formula; symmetry; case; observed; functional; remark; result
trigonal ordered Ga₀.₅In₀.₅Sb; P3m1, no. 156; -; -; SevenNet-0 (machine-learned potential); -; bulk modulus B_0 36 GPa
Hg2InVAs4; I-4; -; -; PET-OMAD-S (machine-learned potential); -; "modulus of rigidity (Hill average) 10.92 GPa; VRH Young's modulus 30.92 GPa; elastic tensor component C11 71.97 GPa; elastic tensor component C12 58.81 GPa; elastic tensor component C13 55.68 GPa; elastic tensor component C33 69.27 GPa"
baddeleyite-type TiO2; P21/c; +3% biaxial strain in the (100) plane, other dimensions held; unstrained TiO2 (anatase, I41/amd): smallest direct gap 3.98 eV (experiment quoted from earlier work); WC; -; calculated smallest valence-to-conduction band gap at the same k-point 2.357 eV
HfRu2MoO8; P2/m; -; -; SevenNet-l3i5 (machine-learned potential); without LO-TO splitting; top zone-centre optical mode 733 1/cm